Computed values

In experiments on Sn2Ag2Sr (I4/mmm), the volume is 25.58 Å³/atom (diffraction). With DFT-PBEsol, we obtain for tetragonal Sn₂Ag₂Sr (space group P4/nmm) a volume per atom of 24.7 A^3/atom.
With GLLB-SC, we obtain for monoclinic TlKO (space group C2/m) (uniaxial [100] strain of +0.8%) an electron effective mass m* of 0.50 mₑ.
Calculations on trigonal MgCd₅Se₄Te₂ (space group P3m1) with DFT-r2SCAN yield a calculated E_gap of 0.67 eV.
With DFT (LDA), we obtain for hexagonal WV₂CrN₄ (space group P6̄m2) a N(E) within ~0.2 eV of EF of 0.521 states/eV per atom.
With rVV10, we obtain for C6H10Cl4N4Sn (space group P-1) (at 2 GPa) a volume per atom of 12.0 A^3/atom.
With SevenNet-0 (machine-learned potential), we obtain for cubic ZnCoRhTi (space group F4̄3m) a minimum optical phonon frequency ω_min at the Γ point (imaginary modes negative) of 112.9 cm-1.
With r2SCAN+rVV10, we obtain for trigonal SnHf₄S₈Te₂ (space group P3m1) a volume per atom of 24.2 A^3/atom.
With DFT-HSE06, we obtain for tetragonal CuAg₃S₂ (space group I4₁/a) (remark: doubtful: it includes the strain energy of another functional's geometry) a ΔEf of -0.17 eV/atom.
Calculations on rhombohedral Ga₃B₄N₄P₃ (space group R3m) (cell parameters taken from Al₃B₄N₄P₃) with rev-vdW-DF2 yield a N(E) within ~0.4 eV of EF of 0.105 states/eV per atom.
Calculations on tetragonal Li₄OBr₂ (space group I4/mmm) (-1% biaxial strain parallel to (110)) with DFT-HSE06 yield a volume per atom of 14.8 A^3/atom.
With DFT-HSE06, we obtain for cubic Zn₂AgHf (space group Fm3̄m) (remark: doubtful: it includes the strain energy of another functional's geometry) a ΔEf of -0.04 eV/atom.
Calculations on triclinic C₅₀H₆₀N₄S₂ (space group P1̄) (pressure: 4 GPa) with HSE06+D3(BJ) (remark: doubtful: the cell isn't fully relaxed; without LO-TO splitting) yield a highest optical phonon frequency at Γ of 3271 cm-1.